Simulation summary

Crystal  Space group  Functional  Remark  Result  measured
GeTiO<sub>4</sub>  P6<sub>3</sub>mc, #186  GGA-PBEsol  -  atomic volume 22.6 A^3/atom  -
BiSbS<sub>3</sub>  R3m, #160  LDA  -  atomic volume 22.1 A^3/atom  -
CsCl-type PdIn  -  GGA-PBEsol  without LO-TO splitting  top zone-centre optical mode 145 cm⁻¹  -
ZrAg  P4/mmm, #123  PET-MAD-S 1.6 (machine-learned potential)  -  atomic volume 19.8 A^3/atom  ZrAg (P4/nmm): volume 19.85 Å³/atom (diffraction)